Simulation summary

carbon ditelluride (space group R-3c, rhombohedral), P = 1 GPa | rev-vdW-DF2 | computed minimum direct energy gap 1.044 eV
C4MnNS5 (space group C2/c, monoclinic) | HSE12s | computed minimum direct energy gap 1.974 eV
ditantalum pentoxide (space group C2/m, monoclinic), P = 12 GPa | TM | computed minimum direct energy gap 2.277 eV [observed: Ta2O5 (Amm2) at ambient pressure: band gap = 4.0 eV (powder, diffuse reflectance)]
Pb4SnS4Te (space group I4mm, tetragonal), uniaxial [100] strain of +0.5% | PBEsol | computed minimum direct energy gap 0.427 eV
alpha-niobium(IV) oxide (space group I41/a, tetragonal) | HISS+SOC | computed minimum direct energy gap 2.083 eV
C8H6O4 (space group P-1, triclinic), P = 4 GPa | rev-vdW-DF2 | computed minimum direct energy gap 2.484 eV
Pb3Mg2Se5 (space group R-3m, rhombohedral), +2% biaxial strain parallel to (11-20) | mBEEF | computed minimum direct energy gap 1.180 eV
C8H10N2 (space group P21/c, monoclinic), P = 8 GPa | evGW@r²SCAN | computed minimum direct energy gap 9.063 eV
C5H4N2O2 (space group P21/m, monoclinic) | SCAN+rVV10 | computed minimum direct energy gap 3.196 eV
MgZnBiSbN4 (space group Pc), +2% biaxial strain in the (001) plane, other dimensions held | PBEsol | computed minimum direct energy gap 1.461 eV
Al2Ga3N3As2 (space group C2, monoclinic), -3% biaxial strain parallel to (001) | HSE12 | computed minimum direct energy gap 2.508 eV
Ag5FCl4 (space group I4/mmm, tetragonal) | HSE06@PBE | computed minimum direct energy gap 2.636 eV
MgLi2SiSe4 (space group I-42m, tetragonal) | HSE06 | computed minimum direct energy gap 3.487 eV | direction-averaged hole mass mh (harmonic mean) 1.160 m_0
Pb2S3 (space group P21/c, monoclinic), P = 2 GPa | HSE06 | computed minimum direct energy gap 2.007 eV
CsKTi2O12I2 (space group C2, monoclinic), +2.4% biaxial strain parallel to (001) | DSH | computed minimum direct energy gap 5.710 eV
Ba3SrSn2O6 (space group P-3m1) | r²SCAN+rVV10 | computed minimum direct energy gap 2.582 eV
Mg2GeTe4 (space group I-42m, tetragonal), constrained to the Mg2SiTe4 lattice | evGW0@PBEsol | computed minimum direct energy gap 2.647 eV
K2Ge2Se5 (space group P21/c, monoclinic) | HSE06 | computed minimum direct energy gap 2.951 eV
Al6C3N2 (space group R-3m, rhombohedral) | r²SCAN (remark: doubtful: the gap is so narrow that the bands may be crossed or inverted) | computed minimum direct energy gap 0.858 eV
Al7P5As2 (space group R3m, rhombohedral) | r²SCAN | computed minimum direct energy gap 2.568 eV
Sc3InAlN5 (space group R3m, rhombohedral), P = 6 GPa | rev-vdW-DF2 | computed minimum direct energy gap 1.597 eV
silver hydrogen difluoride (space group P63/mmc, hexagonal), +2.4% biaxial strain parallel to (0001) | HSE06 | computed minimum direct energy gap 3.728 eV | direction-averaged hole mass mh (harmonic mean) 4.522 m_0 | strain energy Es 1.769 meV/atom | average in-plane stress (tensile positive) 0.815 GPa
Rb2CdGeSe4 (space group I-4, tetragonal), sheared by +3% between the [100] and [001] axes | GW (G0W0@r²SCAN) | computed minimum direct energy gap 3.000 eV
SrPdF6 (space group R-3m, rhombohedral) | HSE06 | computed minimum direct energy gap 4.394 eV
stibnite Sb2S3 (space group Pnma), -1.5% biaxial strain in the (100) plane | Hartree-Fock | computed minimum direct energy gap 6.809 eV [observed: unstrained Sb2S3 (Pnma): smallest direct gap = 1.72 eV (single crystal, direct, optical absorption)]
GeSiO4 (space group C2) | HSE06 | computed minimum direct energy gap 6.332 eV
La3CuTiSe7 (space group P63, hexagonal) | HSE06 | computed minimum direct energy gap 2.324 eV
post-perovskite MgGeO3 (space group Cmcm), at 8 GPa | PBEsol+D3(BJ) | computed minimum direct energy gap 3.328 eV [observed: MgGeO3 (Pbca) at ambient pressure: optical gap = 5.68 eV (polycrystal, 295 K, diffuse reflectance)]
MgLa2SiO6 (space group R-3, rhombohedral) | PBEsol0 | computed minimum direct energy gap 6.449 eV
Cu2HgSnSe4 (space group I-4, tetragonal) | HSE12s | computed minimum direct energy gap 0.418 eV [observed: Cu2HgSnSe4 (stannite, I-42m): band gap = 0.17 eV (300 K, direct)]
CH3Cl (space group Cmc21, orthorhombic), P = 4.5 GPa | r²SCAN0 | computed minimum direct energy gap 8.607 eV
Sc8Te3Se9 (space group C2), +4.5% biaxial strain in the (010) plane, other dimensions held | HSE06 | computed minimum direct energy gap 1.489 eV | strain energy Es 32.29 meV/atom | average in-plane stress (tensile positive) 4.058 GPa